Calculated properties

| formula | space group | theory | V/N [A^3/atom] | lab value |
|---|---|---|---|---|
| diaspore (HAlO2) | Pnma | SevenNet-0 (machine-learned potential) | 7.5 | volume 7.37 Å³/atom (diffraction) |